Simulation summary

LuNaS2 in No. 166, uniaxial strain ε = +3% along [1-100] / PET-MAD-S 1.6+D3(BJ) (machine-learned potential) / energy difference ΔE with respect to the unstrained lattice 6.262 meV atom⁻¹ / uniaxial normal stress (compression negative) 3.177 GPa
MgZn5O6 in P3m1, +1.6% biaxial strain in the (10-10) plane / HSE06@PBE / calculated band gap 2.6 eV
CoPt in No. 51 / DFT (PBE) / N(E) within ~0.2 eV of EF 1.022 states/eV per atom / average band velocity magnitude at EF 3.211 10⁵ m/s / spin polarization near the Fermi level -58.91 % / largest local magnetic moment (spin contribution) 1.918 μB; vs experiment: CoPt (P4/mmm): ordered moment = 1.7 μB (for Co, on a powder)
ReTe2 in No. 194 / TPSS (remark: doubtful: it includes the strain energy of another functional's geometry) / formation enthalpy 0.2 eV per atom
KBi2 in Fd-3m / optB88-vdW / bulk elastic modulus 31 GPa
willemite-II N4Si3, uniaxial strain ε = -1% along [111] / DFT (PBEsol) / energy difference ΔE with respect to the unstrained lattice 1.504 meV atom⁻¹ / uniaxial normal stress (compression negative) -5.048 GPa
NaPSe2 in No. 12 / DFT (PBE) / formation enthalpy -0.5 eV per atom
AuFe in No. 166 / DFT (PBEsol) / N(E) within ~0.2 eV of EF 0.901 states/eV per atom / average band velocity magnitude at EF 3.794 10⁵ m/s / spin polarization near the Fermi level -68.08 % / largest local magnetic moment (spin contribution) 2.799 μB; vs experiment: AuFe (P4/mmm): ordered moment = 2.5 μB (film, for Fe)
ScGaN2 in P3m1 / DFT (PBE) / bulk elastic modulus 146 GPa
Cu2F9K3Mn in No. 123 / PBE+U / cell volume per atom 14 A^3/atom
ordered Sn0.125Si0.875C in No. 160, uniaxial strain ε = -0.5% along [0001] / DFT (PBE) (remark: doubtful: the gap is so narrow that the bands may be inverted) / orientationally averaged effective hole mass (harmonic average) 0.619 m0
NaO4Re in No. 141 / vdW-DF / cell volume per atom 18 A^3/atom
BiO4Sb in No. 65 / vdW-DF-cx / cell volume per atom 15 A^3/atom; vs experiment: BiO4Sb (C2/c): volume = 12.86 Å³/atom (293 K, diffraction)
As2O5 in No. 43, ε_biax = -2.4% in the (100) plane / DFT (PBEsol) / energy difference ΔE with respect to the unstrained lattice 3.206 meV atom⁻¹ / mean biaxial stress (tension positive) -1.161 GPa
dolomite-type B2O6SnSr, ε_biax = +3% in the (0001) plane / DFT (PBE) / lowest zone-centre optic mode frequency (negative when imaginary) 111.5 1/cm / mean electronic dielectric constant ε∞ 3.271 / long-wavelength index of refraction (isotropic average) 1.809 / birefringence (ne − no) -0.194
1T-PtSe2 in P-3m1, -2% biaxial strain in the (0001) plane / PBE+D3(BJ) / length of lattice vector a 3.696 Å / lattice parameter c 4.965 Å / ρ_calc 9.979 g/cc / average distance from each atom to its closest neighbor 2.511 Å / minimum distance from Se to its nearest neighbors 2.511 Å / maximum first-shell bond length around selenium 2.511 Å; vs experiment: unstrained PtSe2 (Cd(OH)2 type, P-3m1): a = 3.728, c = 5.081 Å (293 K, X-ray powder diffraction); unstrained PtSe2 (P-3m1): density = 9.53 g/cm³